h-WO3 [P6/mmm]
functional: DFT (LDA)
K_0: 194 GPa
observed: WO3 (P21/c): bulk modulus = 27 GPa

Ba2Hf2N3F3 [P-4m2]
functional: HSE06@PBE
calculated energy gap: 3.56 eV

Na2ThF6 [P-62m]
functional: DFT-PBEsol
stiffness matrix element C13: 32.14 GPa
stiffness matrix element C33: 150.3 GPa
stiffness matrix element C44: 23.23 GPa
isotropic Poisson ratio (VRH): 0.317
longitudinal wave velocity of the polycrystalline aggregate: 3.923 km/s
polycrystalline transverse sound velocity: 2.030 km/s

LiPtGa2 [Fm-3m]
functional: DFT-PBE
lowest ω_opt(Γ) (< 0 if imaginary): 125.1 cm-1

KBiHf2O6 [Amm2]
functional: MACE-MPA-0 (machine-learned potential)
K_0: 135 GPa

ZrHf2S6, sheet
functional: r²SCAN+rVV10
calculated energy gap: 1.47 eV

In5Bi3 [I4/mcm], -3% axial strain in the [110] direction
functional: DFT (LDA)
average DOS within approximately ±0.4 eV of the Fermi level: 0.493 states/eV per atom
tension-positive uniaxial stress: -0.958 GPa

Cs4MnAs2Cl12 [R-3m], +1.5% uniaxial strain along [1-100]
functional: DFT-PBEsol
c-axis length: 35.36 Å
calculated density: 3.527 g/cc
average nearest-neighbor distance ⟨d_NN⟩: 2.645 Å
shortest Cl–neighbor distance in the first coordination shell: 2.333 Å
longest Cl–neighbour distance in the first coordination sphere: 2.744 Å
mean transverse strain ε_trans: -0.332 %

MgAgAs-type ScAuSn
functional: DFT-PBEsol
Hill shear modulus: 49.22 GPa
Hill-averaged Young's modulus: 127.2 GPa
stiffness matrix element C11: 150.5 GPa
stiffness matrix element C12: 77.60 GPa
stiffness matrix element C44: 60.17 GPa
isotropic Poisson ratio (VRH): 0.292

In2GaAlAs4 [P-4m2]
functional: DFT-PBE
stiffness matrix element C44: 39.70 GPa
isotropic Poisson ratio (VRH): 0.263
empirically estimated Vickers hardness: 4.639 GPa
longitudinal wave velocity of the polycrystalline aggregate: 4.410 km/s
polycrystalline transverse sound velocity: 2.501 km/s
Debye temperature from elastic constants: 277.9 K

rutile (TiO2), under 4.5 GPa
functional: DFT-PBE
calculated direct band gap: 1.864 eV
observed: TiO2 (rutile, P42/mnm) at ambient pressure: smallest direct gap = 3.2 eV

CoNiCu [Cm]
functional: MACE-MPA-0 (machine-learned potential)
lowest ω_opt(Γ) (< 0 if imaginary): 119.9 cm-1

Cd2SSe [P3m1]
functional: TPSS
calculated direct band gap: 0.851 eV

Ba2TiRuO6 [P4/mmm]
functional: DFT-r2SCAN
remark: doubtful
max. atomic spin moment m_s: 1.415 Bohr magnetons

Pt3Hg [Pm-3m], +0.8% biaxial strain parallel to (111)
functional: DFT-r2SCAN
lattice parameter along the a axis: 4.046 Å
calculated density: 19.71 g/cc
average nearest-neighbor distance ⟨d_NN⟩: 2.842 Å
shortest Pt–neighbor distance in the first coordination shell: 2.842 Å
longest Pt–neighbour distance in the first coordination sphere: 2.879 Å
lattice strain Δd/d_0 of the (111) planes: -1.160 %

BaCaSn2O6 [Pm]
functional: RPBE
remark: doubtful
reciprocal of the direction-averaged inverse hole effective mass: 1.157 m_e

AgLi3 [P63/mmc]
functional: DFT-PBEsol
enthalpy of formation: -0.12 eV atom⁻¹

InGaN2 [P-4m2], [100] axis strained by +2%, remaining dimensions unchanged
functional: GLLB-SC
calculated direct band gap: 0.673 eV
observed: In0.5Ga0.5N (alloy, wurtzite, P63mc): band gap = 1.75 eV (film, 295 K, optical absorption)

W3N8 [Cmmm], +1% biaxial strain parallel to (100)
functional: DFT-PBE
volume per atom: 12.5 Å3/atom

WMo3S4Se4 [P3m1]
functional: PBE+D3(BJ)
remark: doubtful: the gap is so narrow that the bands may be inverted
electron effective mass m*: 0.64 m_e

ScZnGe [P-62m]
functional: DFT-PBEsol
volume per atom: 17.0 Å3/atom

WMoAl10 [P312], +0.75% uniaxial strain along [1-100]
functional: DFT-r2SCAN
mean transverse strain ε_trans: -0.135 %

ScAgSe2 [R3m], fixed ScAgS2 cell
functional: DFT-PBEsol
calculated energy gap: 0.24 eV

HfZr3CN3 [P3m1]
functional: WC
average DOS within approximately ±0.2 eV of the Fermi level: 0.271 states/eV per atom

Mg2Cd2Se3Te [Pmm2]
functional: DFT-PBE
lattice parameter along the a axis: 4.404 Å
unit-cell edge length b: 8.827 Å
c-axis length: 6.161 Å
calculated density: 4.423 g/cc
average nearest-neighbor distance ⟨d_NN⟩: 2.649 Å

ScTlMo2O8 [P-3m1], +2.4% axial strain in the [0001] direction
functional: DFT-PBEsol
remark: doubtful
electron effective mass m*: 1.31 m_e

Ba2ZrTiO6 [Fm-3m], under 6 GPa
functional: DFT-PBEsol
volume per atom: 13.1 Å3/atom

Zr2Nb6C3N5 [P3m1]
functional: DFT-PBE
average DOS within approximately ±0.4 eV of the Fermi level: 0.513 states/eV per atom

CdHg3Zn2Se6 [P3m1]
functional: DFT-r2SCAN
enthalpy of formation: -0.49 eV atom⁻¹

w-BN [P63mc]
functional: HSE06@PBE
calculated energy gap: 6.60 eV
observed: BN (h-BN, P63/mmc): band gap = 5.97 eV (approximate)

Cs2LiGaCl6 [P4/mmm], fixed Cs2LiGaBr6 cell
functional: DFT-PBEsol
electron effective mass m*: 0.70 m_e

Pb2SeTe [R-3m]
functional: DFT-r2SCAN
remark: without LO-TO splitting
highest optical phonon frequency at Γ: 124 cm-1